ordered Mg0.125Zn0.125Hg0.75Se0.125S0.125Te0.75 (R3m), -1.5% (0001) biaxial strain; PBEsol; atomic volume 30.9 Å³/atom
ZrTi3O8 (C222), -3% uniaxial strain along [001]; rigid-ion Morse (force field); atomic volume 12.1 Å³/atom
LiTaO3 (R-3c); PBEsol; atomic volume 10.6 Å³/atom; vs experiment: LiTaO3 (R3c): volume 10.57 Å³/atom (293 K, diffraction)
AuCu3-type YSn3; r2SCAN; atomic volume 25.9 Å³/atom
AgNiAsCl (R3m); PBE+rVV10L; atomic volume 18.2 Å³/atom
ordered K1.5Li0.5CrO4 (P-3m1); PET-OMat-S+D3(BJ) (machine-learned potential); atomic volume 14.8 Å³/atom
β-NaFeO2-type zinc germanium nitride, +3% (001) biaxial strain; PBEsol; atomic volume 11.9 Å³/atom; vs experiment: unstrained ZnGeN2 (Pna21): volume 11.40 Å³/atom (diffraction)
SrCuNiAs2 (I-4m2), +1.5% biaxial strain in the (110) plane; PBEsol; atomic volume 17.9 Å³/atom
ordered NbAs0.25P0.75 (C2), -0.8% (001) biaxial strain; SevenNet-0 (machine-learned potential); atomic volume 16.5 Å³/atom
AuNi6Al (P4/mmm); EAM (force field); atomic volume 12.3 Å³/atom
PdPt5GeSi5 (Pm); PET-OMat-S (machine-learned potential); atomic volume 15.2 Å³/atom
Ti3Zn (Pmm2), +0.75% (001) biaxial strain; PBEsol; atomic volume 16.0 Å³/atom
Cs3HI2 (P4/mmm); PET-OMat-S+D3(BJ) (machine-learned potential); atomic volume 54.7 Å³/atom
hcp Ru (P63/mmc); r2SCAN+D3(BJ); atomic volume 13.4 Å³/atom; vs experiment: volume 13.57 Å³/atom (diffraction)
SiO2 (silica) (I41/amd); SevenNet-0 (machine-learned potential); atomic volume 8.7 Å³/atom; vs experiment: SiO2 (P3121): volume 12.56 Å³/atom (diffraction)
VMo3N4 (P2/m); PET-MAD-S 1.6 (machine-learned potential); atomic volume 9.7 Å³/atom
InAl5P2As4 (Pmm2), +1.2% (010) biaxial strain; PBEsol; atomic volume 23.3 Å³/atom
AuInO2 (P63/mmc); PBEsol; atomic volume 14.7 Å³/atom
AuCuSn2 (P-3m1); PBE; atomic volume 21.5 Å³/atom
ordered W0.5Mo0.5S2 (R3m), +1.2% (0001) biaxial strain; MACE-MPA-0+D3(BJ) (machine-learned potential); atomic volume 17.9 Å³/atom
Ge3Si (P-4m2); GFN1-xTB (tight binding); atomic volume 23.7 Å³/atom
Sn2P (I41/amd); MACE-MPA-0 (machine-learned potential); atomic volume 24.3 Å³/atom
Pb3ZrTi2O9 (Pm), under uniaxial strain of -1.6% in the [001] direction; PBEsol; atomic volume 13.1 Å³/atom
YGa3InN5 (Imm2); PBE; atomic volume 11.6 Å³/atom
Mn2FeSi (Fm-3m); SevenNet-l3i5 (machine-learned potential) (remark: not the ground state); atomic volume 11.0 Å³/atom
MoN (P63/mmc), -1% biaxial strain in the (0001) plane; PBEsol; atomic volume 9.7 Å³/atom; vs experiment: unstrained MoN (P63mc): volume 10.01 Å³/atom (diffraction)
zinc-blende gallium antimonide; PBE; atomic volume 30.0 Å³/atom
Ti5Ge3 (P63/mcm); PBEsol; atomic volume 15.7 Å³/atom; vs experiment: volume 16.06 Å³/atom (diffraction)
Ag5InSn2 (Pmm2); PET-OMAD-S (machine-learned potential); atomic volume 19.3 Å³/atom
alpha-Si3N4 (P31c), -2.4% biaxial strain in the (0001) plane; GFN1-xTB (tight binding); atomic volume 11.1 Å³/atom; vs experiment: unstrained Si3N4 (P31c): volume 10.49 Å³/atom (diffraction)
Bi3Sb (Pm), under uniaxial strain of +1.5% in the [001] direction; MACE-MPA-0 (machine-learned potential); atomic volume 36.2 Å³/atom
Sr3LaSi8 (R32); PBEsol; atomic volume 22.8 Å³/atom